First-principles data

When InN (wurtzite, P63mc) at ambient pressure is measured, the bulk modulus is 144 GPa (X-ray diffraction). At the GFN1-xTB (tight binding) level, wurtzite InN [P63mc] (at 3 GPa) shows an incompressibility of 90 GPa.
At the PET-MAD-S 1.6 (machine-learned potential) level, ordered Hf0.5Zr0.5N [R3m, No. 160] shows an incompressibility of 183 GPa.
Measurements on unstrained O3Y2 (Ia-3) find a bulk modulus of 143 GPa. According to PBEsol, O3Y2 [Pbcn, No. 60] (on the lattice of In2O3) has an incompressibility of 244 GPa.
According to PBE, AlN2Y [P3m1, No. 156] has an incompressibility of 132 GPa.
At the LDA level, ScGaN2 [P4/mmm] shows an incompressibility of 224 GPa.
At the PET-OMat-S (machine-learned potential) level, AlGaInSb3 [P3m1, No. 156] shows an incompressibility of 42 GPa.
At the MACE-MPA-0 (machine-learned potential) level, ordered Na0.5Li0.5Ni2O3 [P-3m1, No. 164] shows an incompressibility of 135 GPa.
According to PBE, ordered Ga0.75Al0.25P [P-4m2, No. 115] (on the lattice of Ga3AlAs4) has an incompressibility of 41 GPa.
According to GFN1-xTB (tight binding), W2Mo2S7Se [Pm] (remark: doubtful: it relaxed to a cell whose proportions differ from the given one's by over 8%) has an incompressibility of 57 GPa.
According to PBE+D3(BJ), MoSeTe [P-6m2] has an incompressibility of 53 GPa.
When MoN2 (3-layer polytype, R3m) is measured, the bulk modulus is 77 GPa (powder, 300 K, synchrotron XRD in diamond-anvil cell). According to PBEsol, MoN2 [P63/mmc, No. 194] has an incompressibility of 354 GPa.
At the PBEsol level, Ca3O4Ta [Pm-3m, No. 221] (on the lattice of Ca3VO4) (remark: doubtful: differences from other cells or methods may come from unequal k-meshes, smearings or other settings) shows an incompressibility of 146 GPa.
According to MACE-MPA-0+D3(BJ) (machine-learned potential), ordered CuIn0.5Ga0.5O2 [P-3m1, No. 164] has an incompressibility of 132 GPa.
Experimentally, LaS (Fm-3m) has a bulk modulus of 89 GPa (powder, synchrotron X-ray diffraction in a diamond anvil cell). According to WC, rock-salt LaS [Fm-3m] has an incompressibility of 91 GPa.
According to GFN1-xTB (tight binding), HfSi5C6 [Pm] has an incompressibility of 181 GPa.
At the MACE-MPA-0+D3(BJ) (machine-learned potential) level, ordered AlTa0.5Nb0.5O4 [Cm, No. 8] shows an incompressibility of 173 GPa.
At the PBE level, MgMnTe2 [P-4m2, No. 115] shows an incompressibility of 36 GPa.
At the PBE level, C5GeSi5Sn [R3, No. 146] shows an incompressibility of 158 GPa.
According to PET-MAD-S 1.6+D3(BJ) (machine-learned potential), ordered Sc0.5In0.5N [Pna21, No. 33] has an incompressibility of 134 GPa.
At the EAM (force field) level, NiPt [Pm-3m, No. 221] (remark: doubtful: the cell is unstable against strain in DFT) shows an incompressibility of 207 GPa.
Experiment gives AsIn (F-43m) a bulk modulus of 59.1 GPa (300 K). According to RPBE, wurtzite AsIn has an incompressibility of 45 GPa.
At the SevenNet-0 (machine-learned potential) level, MoFeCo2P2 [P-62m] shows an incompressibility of 181 GPa.
At the r2SCAN level, P4Zn [P21/c, No. 14] shows an incompressibility of 67 GPa.
According to MACE-MPA-0 (machine-learned potential), CdCuO2 [P4/mmm, No. 123] has an incompressibility of 144 GPa.
According to LDA, Pb3SSeTe [P3m1, No. 156] has an incompressibility of 59 GPa.
At the MACE-MPA-0 (machine-learned potential) level, ordered MgS0.25Se0.25Te0.5 [R3m, No. 160] shows an incompressibility of 46 GPa.
According to PET-OMAD-S (machine-learned potential), ordered In0.25Ga0.5Al0.25Sb [Pm, No. 6] has an incompressibility of 48 GPa.
According to PET-MAD-S 1.6+D3(BJ) (machine-learned potential), InGaAlAs3 [P3m1] has an incompressibility of 64 GPa.
According to MACE-MPA-0 (machine-learned potential), Al4CaMgO8 [F-43m, No. 216] has an incompressibility of 167 GPa.
At the GFN1-xTB (tight binding) level, Al3GaIn2P6 [P3m1, No. 156] shows an incompressibility of 70 GPa.
In the lab, Te (P3121) shows a bulk modulus of 23.3 GPa (298 K). According to PET-OMat-S (machine-learned potential), trigonal Te has an incompressibility of 24 GPa.
According to PET-OMat-S (machine-learned potential), ordered FeTe0.5Se0.5 [R-3m, No. 166] has an incompressibility of 132 GPa.